Simulation summary

1. ScInN2 [Fd-3m]: r2SCAN reciprocal of the direction-averaged inverse hole effective mass 0.634 m_0, total-energy difference E − E(ordered R-3m) 2.797 meV per atom
2. RbScPBr [R3m]: PBE (remark: without LO-TO splitting) top zone-centre optical mode 289 cm^-1
3. YGaN2 [P3m1]: PBE electron band mass 0.13 m_0
4. Ru2PS2Br [P2_1, no. 4]: r²SCAN+SOC (remark: doubtful: the average over energy may be far from the value at the Fermi level itself, and can even change the other way) density of states within about 0.4 eV of the Fermi energy 0.167 states/eV per atom
5. In3P2As [Cm, no. 8]: PBEsol (remark: doubtful: the gap is so narrow that the bands may be inverted) electron band mass 0.03 m_0
6. Pd5B [I4/mmm], +2.4% uniaxial strain along [110]: PBE strain averaged over the two transverse directions -0.724 %
7. bcc Ta: PBEsol cell volume per atom 17.7 Å³ per atom; vs measured: volume 18.01 Å³/atom (diffraction)
8. SnS2 [I4/m], +1.5% uniaxial strain along [001], other dimensions held: PBEsol strain-induced change in total energy 1.862 meV per atom, uniaxial stress (tension positive) 1.542 GPa
9. YLu3Ni4Sb4 [P-43m, no. 215], pressurized to 3 GPa: r2SCAN (remark: without LO-TO splitting) top zone-centre optical mode 226 cm^-1
10. CoNi3B2 [Fmm2, no. 42], -1% uniaxial deformation along [001]: PBEsol net spin moment 0.12 μB/atom
11. Sr4HfMn3O12 [Cmmm, no. 65]: PBE+U largest atomic spin magnetic moment 3.270 Bohr magnetons
12. Be3ZnSe4 [P-43m]: r2SCAN electron band mass 0.40 m_0
13. Mo3TiS5Se3 [P3m1, no. 156]: PBE+D3(BJ) cell volume per atom 18.3 Å³ per atom
14. ordered W0.25Mo0.75S1.5Se0.5 [P3m1, no. 156], +4.5% equibiaxial strain in (0001), other strain components zero: LDA calculated bandgap 0.00 eV
15. InGaZnO4 [R3m, no. 160], -1% uniaxial deformation along [11-20]: PET-MAD-S 1.6 (machine-learned potential) cell volume per atom 11.6 Å³ per atom
16. SiC5 [P3m1, no. 156]: PBEsol formation energy per atom 0.39 eV/atom
17. ScGe2SbS5 [P3m1, no. 156]: LDA cell volume per atom 20.0 Å³ per atom
18. ordered CdS0.25Se0.5Te0.25 [Pm, no. 6], under biaxial strain of +2.25% in the (010) plane: Stillinger-Weber (force field) strain-induced change in total energy 8.870 meV per atom, ⟨σ∥⟩ (tension positive) 2.183 GPa
19. SiO2 [P213]: revPBE cell volume per atom 16.1 Å³ per atom; vs measured: volume 15.29 Å³/atom (diffraction)
20. D022 NbAl3 [I4/mmm]: LAK cell volume per atom 16.1 Å³ per atom
21. LiHV2O6 [R3, no. 146], fixed LiHNb2O6 cell: HSE03 calculated bandgap 3.48 eV
22. NiSnSe [P2_13, no. 198], under biaxial strain of -1% in the (111) plane: PET-MAD-S 1.6 (machine-learned potential) cell volume per atom 18.3 Å³ per atom
23. NbPtS4 [P2/m], at 6 GPa: TPSS density of states within about 0.2 eV of the Fermi energy 0.623 states/eV per atom
24. VHfAs2Cl2 [P2/m, no. 10], pressurized to 0.5 GPa: rVV10 unit-cell parameter a 6.000 Å, unit-cell parameter b 3.315 Å, length of lattice vector c 8.059 Å, volumetric mass density 6.080 g cm⁻³, average nearest-neighbor distance 2.528 Å, average distance from the Hf site to its 8 nearest neighbors 2.782 Å
25. ordered LiTa0.5Nb0.5S3 [P4/m, no. 83]: SevenNet-l3i5 (machine-learned potential) formation energy per atom -0.84 eV/atom
26. 10H-ZnS [P63mc], at 1.5 GPa: PBE cell volume per atom 19.8 Å³ per atom; vs measured: ZnS (10-layer polytype, P63mc) at ambient pressure: volume 19.76 Å³/atom (diffraction)
27. NaSbCrO4 [P4_322, no. 95]: r2SCAN net spin moment 0.00 μB/atom
28. phenacite-type Ge3N4, starting from the P63 structure: PBEsol cell volume per atom 12.6 Å³ per atom
29. Au3Se2 [P4mm, no. 99]: PET-OMat-S (machine-learned potential) formation energy per atom 0.20 eV/atom
30. ordered Sn0.5Si0.25Ge0.25O2 [Immm, no. 71], under biaxial strain of +2% in the (001) plane: rigid-ion Morse (force field) cell volume per atom 10.7 Å³ per atom
31. ordered NiGe0.5Si0.5 [P2_1, no. 4], +2% equibiaxial strain in (001), other strain components zero: PBEsol density of states within about 0.2 eV of the Fermi energy 0.389 states/eV per atom, strain-induced change in total energy 10.26 meV per atom, ⟨σ∥⟩ (tension positive) 6.613 GPa
32. RuNi [R-3m, no. 166], under biaxial strain of +1% in the (0001) plane: r2SCAN cell volume per atom 12.4 Å³ per atom